According to LDA, tetragonal platinum(II) sulfide has an average volume per atom of 18 Å3/atom. Experiment gives it a volume of 18.36 Å³/atom (diffraction).

According to PET-OMat-S (machine-learned potential), A15 V3Ge [Pm-3n] has an average volume per atom of 14 Å3/atom. When it is measured, the volume is 13.65 Å³/atom (diffraction).